DFT results

- ScRh$_2$PtB (P4/mmm): PET-OMat-S (machine-learned potential) bulk modulus B 195 GPa
- LiMnSb (P4/nmm): WC (remark: not the ground state) magnetization M 1.34 μ_B/atom
- monoclinic Ba$_2$BiTaO$_6$, +1.5% uniaxial deformation along [001], cell otherwise fixed: PBEsol median of the optical transition energies 6.179 eV, total energy per atom referenced to zero strain 2.274 meV atom⁻¹, axial stress under uniaxial loading (tensile positive) 3.450 GPa
- PbMgSSe (Cm): r2SCAN reciprocal of the direction-averaged inverse hole effective mass 0.359 m_e
- FeCo2Ni2 (R3m): MACE-MPA-0 (machine-learned potential) ΔE$_f$ 0.03 eV atom⁻¹
- Ba2Ag2TiSe4S (Cm), on the lattice of Ba2Ag2ZrSe4S: r2SCAN density of states within about 0.2 eV of the Fermi energy 0.082 states/eV per atom
- Ta$_2$Cr$_3$Ru (R$\bar{3}$m): PET-OMat-S (machine-learned potential) lowest ω$_{opt}$(Γ) (< 0 if imaginary) 110.8 1/cm
- GaSBr (Amm2): SCAN+rVV10 reciprocal of the direction-averaged inverse hole effective mass 0.852 m_e
- Ag$_2$InBi$_3$ (Amm2), +1.5% (001) biaxial strain: PBEsol density of states within about 0.2 eV of the Fermi energy 0.425 states/eV per atom, total energy per atom referenced to zero strain 2.236 meV atom⁻¹, mean in-plane normal stress in the tension-positive convention 0.927 GPa
- PtPd$_3$Ni$_2$Si$_3$ (Amm2), +1.5% equibiaxial strain in (001), other strain components zero: revTPSS calculated E$_g$ 0.00 eV
- Hf$_4$GaSe$_8$ (F$\bar{4}$3m): PBEsol atomic volume 23.3 Å3/atom
- TiPt2Al5 (I4/mmm): r2SCAN atomic volume 15.1 Å3/atom
- R-Nb$_2$O$_5$ (C2/m), uniaxial [001] strain of +1.2%: PET-OMat-S+D3(BJ) (machine-learned potential) total energy per atom referenced to zero strain 1.102 meV atom⁻¹, axial stress under uniaxial loading (tensile positive) 2.004 GPa
- C$_{34}$H$_{28}$N$_4$ (C2/m), at p = 3 GPa: r²SCANh calculated E$_g$ 1.52 eV
- RhSn (Pnma), -1.2% biaxial strain in the (100) plane: r2SCAN atomic volume 18.6 Å3/atom [experiment: unstrained RhSn (P213): volume = 16.90 Å³/atom (diffraction)]
- PNO (Cc): PBEsol atomic volume 12.7 Å3/atom
- Ag$_2$PdO$_2$ (Immm), +1% (010) biaxial strain: r2SCAN (remark: without LO-TO splitting) highest phonon wavenumber at q = 0 (without LO–TO splitting) 472 1/cm
- Cu$_2$CdSnSe$_4$ (Aem2): r2SCAN density ρ 5.642 g/cc, average nearest-neighbor distance 2.444 Å, a 8.264 Å, b 8.304 Å, unit cell dimension c 11.56 Å [experiment: Cu2CdSnSe4 (tetragonal, I-42m): density = 5.78 g/cm³ (calculated from lattice parameters, X-ray)]
- KAlTe$_2$ (P4$_2$/m), -3% (001) biaxial strain: GW (G0W0 from r²SCAN) calculated minimum direct band gap 4.035 eV
- NbBAsO (P4/nmm): HSE06 calculated E$_g$ 0.00 eV
- TiHf$_2$NbO$_8$ (C222): r²SCAN+D3(BJ) magnetization M 0.08 μ_B/atom
- NbSn (P2$_1$3): LDA (remark: doubtful: it includes the strain energy of another functional's geometry) energy difference ΔE with respect to the I4/mmm phase -91.34 meV atom⁻¹
- rock salt YSe (Fm$\bar{3}$m): SevenNet-l3i5 (machine-learned potential) Voigt–Reuss–Hill shear modulus 22.96 GPa, aggregate Young's modulus Y (VRH) 62.69 GPa, second-order elastic constant C$_{11}$ 177.5 GPa, second-order elastic constant C$_{12}$ 27.42 GPa, second-order elastic constant C$_{44}$ 7.34 GPa, Voigt-Reuss-Hill Poisson ratio ν$_{VRH}$ 0.365
- TiMnCrO$_6$ (P312), +1.2% shear, axes [0001] and [1$\bar{1}$00]: r2SCAN (remark: not the ground state) largest local spin magnetic moment μ$_{spin}$ 2.783 Bohr magnetons
- FeCo$_2$In (P4/mmm): MACE-MPA-0 (machine-learned potential) Voigt–Reuss–Hill shear modulus 75.15 GPa, aggregate Young's modulus Y (VRH) 196.4 GPa, second-order elastic constant C$_{11}$ 285.4 GPa, second-order elastic constant C$_{12}$ 68.39 GPa, second-order elastic constant C$_{13}$ 151.7 GPa, second-order elastic constant C$_{33}$ 207.8 GPa
- SbICl$_6$ (P$\bar{4}$2$_1$m): r²SCAN+D3(BJ) ΔE$_f$ -0.65 eV atom⁻¹
- MoCr$_2$AlC$_2$ (P6$_3$/mmc): PBEsol (remark: without LO-TO splitting) highest phonon wavenumber at q = 0 (without LO–TO splitting) 657 1/cm
- LuNiZn$_4$ (F$\bar{4}$3m): PBEsol ΔE$_f$ -0.20 eV atom⁻¹
- YFe$_2$Ge$_2$ (I4/mmm), +2.25% (001) biaxial strain: PBEsol a 4.040 Å, density ρ 7.306 g/cc, average nearest-neighbor distance 2.473 Å, min. Fe–1NN distance 2.307 Å, longest Fe bond length in the first coordination shell 2.307 Å [experiment: unstrained YFe2Ge2 (I4/mmm): a = 3.966, c = 10.43 Å (polycrystal, powder X-ray diffraction)]
- Mg$_4$Pd$_3$In (P4/mmm): LDA (VWN) density of states within about 0.2 eV of the Fermi energy 0.336 states/eV per atom
- Lu$_3$PdNi$_2$ (P4/mmm), +1% (100) biaxial strain: r2SCAN density of states within about 0.2 eV of the Fermi energy 0.585 states/eV per atom, total energy per atom referenced to zero strain 1.776 meV atom⁻¹, mean in-plane normal stress in the tension-positive convention 1.758 GPa
- MoPt$_5$Cu$_4$ (P4/mmm), -1% (001) biaxial strain: SOGGA density of states within about 0.2 eV of the Fermi energy 0.798 states/eV per atom